Calculated properties

CHGNet 0.3.0 (machine-learned potential) gives VWO5 (Pmn21) (remark: without LO-TO splitting) a highest zone-center phonon of 698 cm⁻¹.

SevenNet-l3i5 (machine-learned potential) gives MgHgTe2 (R3m, No. 160) (remark: without LO-TO splitting) a highest zone-center phonon of 227 cm⁻¹.

DFT-PBEsol predicts that 3R-ScCuO2 (+2.25% shear deformation between [11-20] and [1-100]) (remark: without LO-TO splitting) has a highest zone-center phonon of 693 cm⁻¹.

PET-OMAD-S (machine-learned potential) predicts that Ba2LaSbS6 (Fm-3m, No. 225) (remark: without LO-TO splitting) has a highest zone-center phonon of 402 cm⁻¹.

PET-OMat-S (machine-learned potential) predicts that LaY (R-3m) (remark: without LO-TO splitting) has a highest zone-center phonon of 99 cm⁻¹.

SevenNet-l3i5 (machine-learned potential) predicts that MgAgZnSi (F-43m, No. 216) (remark: without LO-TO splitting) has a highest zone-center phonon of 223 cm⁻¹.

MACE-MPA-0 (machine-learned potential) predicts that Mn2Ni3Zn (P4/mmm) (remark: without LO-TO splitting) has a highest zone-center phonon of 251 cm⁻¹.

MACE-MPA-0 (machine-learned potential) predicts that TiHf2NbS8 (Cmm2, No. 35) (remark: without LO-TO splitting) has a highest zone-center phonon of 373 cm⁻¹.

r2SCAN+D3(BJ) predicts that thortveitite-type Y2Si2O7 (+1.5% uniaxial strain parallel to [010]) (remark: without LO-TO splitting) has a highest zone-center phonon of 1095 cm⁻¹.

DFT-PBEsol gives Sc3InN4 (Cmmm, No. 65) (remark: without LO-TO splitting) a highest zone-center phonon of 619 cm⁻¹.

PET-OMAD-S+D3(BJ) (machine-learned potential) gives β-cristobalite SiO2 (Fd-3m, No. 227) (biaxial ε_∥ = +1%, (111) plane) (remark: without LO-TO splitting) a highest zone-center phonon of 1171 cm⁻¹. When unstrained SiO2 (rutile (stishovite), P42/mnm) is measured, the highest zone-centre phonon is 967 cm⁻¹ (Raman scattering).

PET-OMAD-S+D3(BJ) (machine-learned potential) predicts that In2B4N3P3 (Amm2, No. 38) (remark: without LO-TO splitting) has a highest zone-center phonon of 1382 cm⁻¹.